DFT results

Compound & Space group & experiment & Theory & Volume [Å3/atom] \\
\hline
Hg$_{2}$HfF$_{6}$ & R3m, #160 & - & DFT-r2SCAN & 21.4 \\
CsGaCl$_{4}$ & Pnma, #62 & volume 31.91 Å³/atom (diffraction) & r2SCAN+rVV10 & 31.4 \\